With DFT-PBEsol, we obtain for Zr4TaC5 (I4/m) a cell volume per atom of 12.3 Å³ per atom.

Calculations on CaSn2Se3 (P-3m1) with SevenNet-0 (machine-learned potential) yield a cell volume per atom of 27.6 Å³ per atom.

Calculations on Bi2S3 (P31c) with DFT-HSE06 yield a cell volume per atom of 26.8 Å³ per atom. When Bi2S3 (Pnma) is measured, the volume is 25.36 Å³/atom (diffraction).

With r²SCAN-L, we obtain for HgGeTeO6 (P312) a cell volume per atom of 12.6 Å³ per atom.

With DFT-PBEsol, we obtain for Re2V2C3 (C2/m) a cell volume per atom of 10.0 Å³ per atom.

With r²SCAN-L, we obtain for HfZrSi2C4 (P3m1) a cell volume per atom of 13.3 Å³ per atom.

Calculations on CsGeF3 (R3c) with DFT-r2SCAN yield a cell volume per atom of 21.5 Å³ per atom.

Calculations on ScAgSe2 (Ama2) with DFT-PBEsol yield a cell volume per atom of 26.5 Å³ per atom.